First-principles data

When Al₂Bi₃In₂P in Pmm2, orthorhombic is calculated with DFT (PBEsol), the lattice constant a is 4.472 Å, the lattice constant b is 8.916 Å, the lattice constant c is 6.289 Å, the density is 6.236 g/cm³, the mean distance to the nearest neighbour is 2.620 Å and the shortest distance from Bi to its first shell of neighbours is 2.735 Å. When double perovskite AlO₆SbSr₂ is calculated with DFT (PBE), the lattice constant a is 7.868 Å, the density is 5.727 g/cm³, the mean distance to the nearest neighbour is 2.110 Å, the shortest distance from Sb to its first shell of neighbours is 2.000 Å and the longest distance from Sb to its first shell of neighbours is 2.000 Å. When InGa3Te4 in P3m1 (-1.5% uniaxial strain along [1-100]) is calculated with rVV10, the lattice constant a is 4.195 Å, the lattice constant c is 16.98 Å, the density is 5.305 g/cm³, the mean distance to the nearest neighbour is 2.665 Å, the shortest distance from In to its first shell of neighbours is 2.657 Å and the longest distance from In to its first shell of neighbours is 2.860 Å. When TiSiC2 in R3m is calculated with DFT (PBE), the lattice constant a is 3.196 Å, the lattice constant c is 16.12 Å, the density is 3.492 g/cm³ and the mean distance to the nearest neighbour is 1.942 Å. We ran DFT (PBE) on AgAu₂Ni in F-43m, cubic and found that its lattice constant a is 6.383 Å, its density is 14.31 g/cm³ and its mean distance to the nearest neighbour is 2.764 Å. When InB2AlP4 in Amm2 (+2% uniaxial strain along [001]) is calculated with DFT (PBEsol), the lattice constant a is 3.494 Å, the lattice constant b is 6.987 Å, the lattice constant c is 21.91 Å, the density is 3.566 g/cm³, the mean distance to the nearest neighbour is 2.137 Å and the shortest distance from B to its first shell of neighbours is 2.025 Å. We ran DFT (PBE) on Hg₆SeTe₆Zn in R3m, rhombohedral and found that its lattice constant a is 4.627 Å, its lattice constant c is 79.34 Å, its density is 7.157 g/cm³, its mean distance to the nearest neighbour is 2.803 Å, its shortest distance from Te to its first shell of neighbours is 2.684 Å and its longest distance from Te to its first shell of neighbours is 2.888 Å. We ran DFT (PBE) on O₈P₂Zn₃ in C2/c, monoclinic (-1.2% [001] uniaxial strain) and found that its lattice constant a is 8.359 Å, its lattice constant b is 5.687 Å, its lattice constant c is 15.43 Å, its density is 3.608 g/cm³, its mean distance to the nearest neighbour is 1.636 Å and its shortest distance from P to its first shell of neighbours is 1.528 Å. Measurements on O8P2Zn3 (C2/c) find a = 8.14, b = 5.63, c = 15.04 Å (on the paper's own axes). Measurements on unstrained O8P2Zn3 (monoclinic, C2/c) find a density of 3.83 g/cm³. When HfHg₆Mg in P-6m2, hexagonal is calculated with r2SCAN meta-GGA, the lattice constant a is 6.428 Å, the lattice constant c is 4.808 Å, the density is 13.57 g/cm³, the mean distance to the nearest neighbour is 3.009 Å, the shortest distance from Hg to its first shell of neighbours is 3.008 Å and the longest distance from Hg to its first shell of neighbours is 3.297 Å. When MgTe₄Zn₃ in Amm2, orthorhombic is calculated with r2SCAN meta-GGA, the lattice constant a is 4.379 Å, the lattice constant b is 8.772 Å, the lattice constant c is 12.43 Å, the density is 5.086 g/cm³, the mean distance to the nearest neighbour is 2.666 Å and the shortest distance from Zn to its first shell of neighbours is 2.640 Å. We ran r2SCAN+rVV10 on ScGeSbTe4 in R3m (+2% biaxial strain in the (0001) plane) and found that its lattice constant a is 4.255 Å, its lattice constant c is 41.11 Å, its density is 5.793 g/cm³, its mean distance to the nearest neighbour is 2.915 Å, its shortest distance from Sb to its first shell of neighbours is 2.960 Å and its longest distance from Sb to its first shell of neighbours is 3.288 Å. When rubidium germanium iodide in Pm-3m, cubic (under 2 GPa pressure) is calculated with DFT (PBE), the lattice constant a is 5.807 Å, the density is 4.568 g/cm³, the mean distance to the nearest neighbour is 3.144 Å, the shortest distance from Ge to its first shell of neighbours is 2.904 Å, the longest distance from Ge to its first shell of neighbours is 2.904 Å and the change in volume is -8.595 %. Measurements on RbGeI3 (Pm-3m) at ambient pressure find a = 5.994 Å (diffraction).